[r²SCAN] TiVC₂ (Fd3̄m, cubic): volume = 9 Å³ per atom
[r²SCAN] Li₃MgGe₅ (Amm2, orthorhombic): width of the hyperbolic range of photon energy = 0.00 eV, chroma C* = 3, lightness L* = 93, redness a* = 0.00, yellowness b* = 3, least plasma energy over polarisations = 3.31 eV
[r²SCAN] O3-NaScO₂, (101̄4) surface: surface energy = 0.9 J/m²
[r2SCAN+U] CaCrP₂O₇ (Cc, monoclinic) (remark: the magnetic order is undecided): largest atomic moment = 3.14 μB, magnetisation = 0.34 T, lead of parallel spins over the best other order = 0.0 meV per magnetic atom
[r²SCAN] Co₄Be₂GeSi (P4/mmm, tetragonal): net magnetic moment = 0.0 μB per atom
[r2SCANh, of the electrons alone, at long wavelengths] Mg₃ZnSi₃As₆Se (R3, rhombohedral): birefringence = 0.026, refractive index = 2.831
[HSE] CaMoO4 (I41/amd): formation energy = -2.5 eV per atom [observed: CaMoO4 (I41/a): formation enthalpy = -1546 kJ/mol (298 K, Kubaschewski's thermochemical tables)]
[GGA-PBEsol] TlPbTa3TeO10F2 (P212121), temperature: 300: lattice thermal conductivity along c at 300 K by the Boltzmann equation in PBEsol = 0.77 W/(m K)
[r²SCAN] V2NH (R-3m): net magnetic moment = 0.0 μB per atom
[r²SCAN] Li₂MgCrRe₂B₆P₁₂ (Cmc2₁, orthorhombic), (001) surface, spin-restricted (remark: may be polar): surface energy = 1.0 J/m²
[AMSET (on r2SCAN's bands)] GaAlN2 (Pna21): mobility of electrons in the photodiode = 842.8 cm²/(V s), mobility of holes in the photodiode = 56.3 cm²/(V s)
[GGA-PBEsol] YMg₅Rh (Cmcm, orthorhombic): shear modulus = 27 GPa, Young's modulus = 69 GPa
[GGA-PBEsol] Mo₃O₇F₂ (Amm2, orthorhombic): density = 4.33 g/cm³, energy above competing phases = -25 meV/atom, states at Fermi level = 0.17 per eV per atom
[r²SCAN] CoCuAl₃ (P3m1, trigonal): density = 4.86 g/cm³, energy above competing phases = 9 meV/atom, cohesive energy = 4.25 eV/atom, states at Fermi level = 0.26 per eV per atom
[r2SCAN+rVV10] Cd₂SbAs₃ (C2, monoclinic), (110) surface (remark: may be polar): surface energy = 0.9 J/m²
[HSE] Zr₂N₂Te (P3̄m1, trigonal): density = 6.79 g/cm³, energy above competing phases = 8 meV/atom
[r2SCAN, Reuss's bound at 300 K] Lu₃Au₃Bi₄ (I4̄3d, cubic): Reuss bulk modulus at 300 K by r2SCAN = 75.1 GPa
[r²SCAN] Zr3Ru5SiSb2 (P3m1): bulk modulus = 196 GPa
[r²SCAN] V₇Si₂N₁₀ (P6₃/mmc, hexagonal): formation energy = -1.2 eV per atom
[HSE06 with spin-orbit coupling where it matters] MgZnGeO₄ (P4₁22, tetragonal), carriers: electrons: mean electron effective mass = 0.33 electron masses
[r²SCAN] Ba₃Ru₂O₁₀ (P1̄, triclinic): shear modulus = 27 GPa, Young's modulus = 72 GPa
[vdW-DF3-opt2] Ga₄Si₂As₂TeSe₃ (P3m1, trigonal): density = 4.71 g/cm³, energy above competing phases = 33 meV/atom
[r²SCAN] Sr₂Ac₃N₃H₄ (I4/mmm, tetragonal): formation energy = -0.9 eV per atom
[revTPSS] Ag₂BeSiSe₄ (I4̄, tetragonal): net magnetic moment = 0.0 μB per atom
[HSE] Mg3V2O8 (Cmce): volume = 11 Å³ per atom
[Meep, on r2SCAN] LaRu₂RhB₂ (Pmma, orthorhombic): wire-grid extinction ratio at 365 nm = 37.1 dB, wire-grid transmittance at 365 nm = 64 %
[r²SCAN] GaRh₃O₆ (R3̄, rhombohedral): net magnetic moment = 0.0 μB per atom
[Boltzmann equation in r2SCAN] CaPbZr₂O₆ (Pmc2₁, orthorhombic), temperature: 300: mean lattice thermal conductivity at 300 K by the Boltzmann equation in r2SCAN = 1.40 W/(m K), lattice thermal conductivity in its worst direction at 300 K by the Boltzmann equation in r2SCAN = 1.22 W/(m K), ratio of the best direction's lattice thermal conductivity to the worst's at 300 K by the Boltzmann equation in r2SCAN = 1.25, mean width of the phonons, as a share of their frequency, in r2SCAN at 300 K = 6.7 %, share of the lattice thermal conductivity that is tunnelling between modes in r2SCAN at 300 K = 47 %
[r²SCAN] NiPt(CN)₆ (Fm3̄m, cubic): largest atomic moment = 1.69 μB, magnetisation = 0.00 T, lead of parallel spins over the best other order = -2 meV per magnetic atom
[r²SCAN] Ti₅Ge₂N₈ (R3̄m, rhombohedral): shear modulus = 94 GPa, Young's modulus = 226 GPa
[a learned potential, on a structure that the potential relaxed and DFT didn't] TiNb₈Al (R3̄m, rhombohedral): volume by a learned potential, on a structure that it relaxed and DFT didn't = 17.57 Å³ per atom, formation energy by a learned potential, on a structure that it relaxed and DFT didn't = -0.023 eV per atom, energy above rivals by a learned potential, on a structure that it relaxed and DFT didn't = 76 meV per atom
[r²SCAN] Mg₄P₆N₁₂Te (I4̄3m, cubic): bulk modulus = 153 GPa